Simulation summary

## rhombohedral Ni3Pb2S2 (space group R-3m)
DFT (r2SCAN) results
V/N: 17.9 Å³ per atom
measured: volume = 17.51 Å³/atom (diffraction)

## CuRh2Te4 (space group C2/m)
DFT-PBEsol results
V/N: 21.6 Å³ per atom

## monoclinic Ca6Li2Mg3S12Zr (space group Cm)
r²SCAN+rVV10 results
V/N: 20.2 Å³ per atom

## orthorhombic In2O5V (space group Pna2_1)
r²SCAN+U results
V/N: 11.7 Å³ per atom
measured: In2O5V (Pnma): volume = 11.62 Å³/atom (diffraction)